Calculated properties

[AM05] ω-Ti: density of states within about 0.2 eV of the Fermi level = 1.007 states/eV per atom, mean Fermi velocity = 2.278 10⁵ m/s
[HSE] Mo₃TaHf₂ [Cmm2]: density of states within about 0.2 eV of the Fermi level = 0.835 states/eV per atom
[r2SCAN+SOC] RbF₂ [I4/mmm]: density of states within about 0.2 eV of the Fermi level = 1.430 states/eV per atom, mean Fermi velocity = 1.134 10⁵ m/s
[GGA-PBEsol] WHfTiC₃ [Imm2]: density of states within about 0.2 eV of the Fermi level = 0.299 states/eV per atom, shear modulus (Hill average) = 217.7 GPa, Young's modulus (Hill average) = 526.7 GPa, Drude plasma energy (mean over directions) = 5.632 eV, resistivity times mean free path, ρλ (mean over directions) = 10.65 10⁻¹⁶ Ω m², Poisson's ratio (Hill average) = 0.210
[LDA] Ti2CN [Pmmn]: density of states within about 0.2 eV of the Fermi level = 0.281 states/eV per atom
[r²SCAN] WTaSe₃S [Pm], under biaxial strain of -0.75% in the (001) plane: density of states within about 0.2 eV of the Fermi level = 0.474 states/eV per atom
[optB88-vdW] CaLaCu2As2 [P-3m1] (remark: doubtful: the average over energy may be far from the value at the Fermi level itself, and can even change the other way): density of states within about 0.2 eV of the Fermi level = 0.334 states/eV per atom
[LDA] Al₄Co [I4/mmm], sheared by +1.12% between the [110] and [001] axes: density of states within about 0.2 eV of the Fermi level = 0.427 states/eV per atom
[WC] Mg2Zr2Zn [I4/mmm]: density of states within about 0.2 eV of the Fermi level = 0.700 states/eV per atom
[r²SCAN] CuRh [Amm2]: density of states within about 0.2 eV of the Fermi level = 1.284 states/eV per atom, Drude plasma energy (mean over directions) = 3.413 eV, resistivity times mean free path, ρλ (mean over directions) = 10.64 10⁻¹⁶ Ω m²
[GGA-PBEsol] Li₂PtCa [P4/mmm], using the CaPtAu₂ cell parameters: density of states within about 0.2 eV of the Fermi level = 0.327 states/eV per atom, Drude plasma energy (mean over directions) = 4.759 eV, Drude plasma energy (in the basal plane) = 4.057 eV, Drude plasma energy (along c) = 5.919 eV, resistivity times mean free path, ρλ (mean over directions) = 15.31 10⁻¹⁶ Ω m², resistivity times mean free path, ρλ (in the basal plane) = 22.49 10⁻¹⁶ Ω m²
[vdW-DF3-opt2] Mg₂YSi₂ [C2/m]: density of states within about 0.2 eV of the Fermi level = 0.403 states/eV per atom
[MS-PBEl] Pt3In [P63/mmc]: density of states within about 0.2 eV of the Fermi level = 0.825 states/eV per atom
[optB88-vdW] RuTi₃CN₃ [P4mm]: density of states within about 0.2 eV of the Fermi level = 0.460 states/eV per atom
[LDA] SnPt₅ [C2/m]: density of states within about 0.2 eV of the Fermi level = 0.766 states/eV per atom
[HISS] 2H-NbS₂ [P6₃/mmc], +2% [112̄0] uniaxial strain: density of states within about 0.2 eV of the Fermi level = 0.758 states/eV per atom
[rev-vdW-DF2] SrPt3Ga2 [P6/mmm]: density of states within about 0.2 eV of the Fermi level = 0.259 states/eV per atom, shear modulus (Hill average) = 64.68 GPa, Young's modulus (Hill average) = 167.0 GPa, elastic constant C11 = 214.2 GPa, elastic constant C12 = 73.10 GPa, elastic constant C13 = 92.28 GPa
[LDA] ZrV2C2 [Immm]: density of states within about 0.2 eV of the Fermi level = 0.362 states/eV per atom
[SCAN+rVV10] ordered Mo₀.₅W₀.₅Ge₂ [Cmmm], under 3 GPa: density of states within about 0.2 eV of the Fermi level = 0.153 states/eV per atom
[mBEEF] A15 Nb₃Si [Pm3̄n]: density of states within about 0.2 eV of the Fermi level = 1.260 states/eV per atom
[vdW-DF3-opt1] GaMg [P6̄m2]: density of states within about 0.2 eV of the Fermi level = 0.363 states/eV per atom, mean Fermi velocity = 12.15 10⁵ m/s
[TASK] C15 NbCr2 [Fd-3m], -1.2% uniaxial strain along [110]: density of states within about 0.2 eV of the Fermi level = 0.940 states/eV per atom
[BEEF-vdW] W2IrRu [Cmmm]: density of states within about 0.2 eV of the Fermi level = 0.766 states/eV per atom, Drude plasma energy (mean over directions) = 7.732 eV, resistivity times mean free path, ρλ (mean over directions) = 5.790 10⁻¹⁶ Ω m²
[HSE] ThSiSe [I4/mmm], sheared by +1.5% between the [110] and [001] axes: density of states within about 0.2 eV of the Fermi level = 0.075 states/eV per atom, energy relative to the unstrained cell = 1.032 meV/atom, shear stress = 0.945 GPa
[GGA-PBEsol] AlInScY [P4mm]: density of states within about 0.2 eV of the Fermi level = 0.499 states/eV per atom, mean Fermi velocity = 3.349 10⁵ m/s, shear modulus (Hill average) = 31.57 GPa, Young's modulus (Hill average) = 82.54 GPa, elastic constant C11 = 83.79 GPa, elastic constant C12 = 64.23 GPa
[r2SCAN+rVV10] NiSi2 [Fm-3m], -0.75% biaxial strain in the (110) plane: density of states within about 0.2 eV of the Fermi level = 0.271 states/eV per atom, mean Fermi velocity = 6.507 10⁵ m/s, Drude plasma energy (mean over directions) = 5.364 eV, resistivity times mean free path, ρλ (mean over directions) = 13.63 10⁻¹⁶ Ω m², energy relative to the unstrained cell = 1.405 meV/atom, mean in-plane stress, positive in tension = -2.328 GPa [measured: unstrained NiSi2 (Fm-3m): plasma energy 4.6 eV (Drude fit to optical constants)]
[LDA (VWN)] PbMgCa [P4/nmm], under 2 GPa: density of states within about 0.2 eV of the Fermi level = 0.192 states/eV per atom
[HISS] Ag₂Pt₅Pd [Immm], +1.6% [001] uniaxial strain: density of states within about 0.2 eV of the Fermi level = 0.585 states/eV per atom, energy relative to the unstrained cell = 1.736 meV/atom, uniaxial stress, positive in tension = 2.452 GPa
[r2SCAN+rVV10] Ag₅Ti [P4/mmm], using the HfAg₅ cell parameters: density of states within about 0.2 eV of the Fermi level = 0.465 states/eV per atom, spin polarisation near the Fermi level = 18.13 %, largest spin moment on one atom = 1.039 μB
[r²SCAN] Ta2Nb7 [C2/m]: density of states within about 0.2 eV of the Fermi level = 1.396 states/eV per atom
[GGA-PBEsol] InIr₂Mg [Fm3̄m]: density of states within about 0.2 eV of the Fermi level = 0.296 states/eV per atom, mean Fermi velocity = 8.721 10⁵ m/s, shear modulus (Hill average) = 89.10 GPa, Young's modulus (Hill average) = 230.5 GPa, elastic constant C11 = 264.0 GPa, elastic constant C12 = 146.7 GPa
[r2SCAN+SOC] Ti₅Si [Cmmm]: density of states within about 0.2 eV of the Fermi level = 0.981 states/eV per atom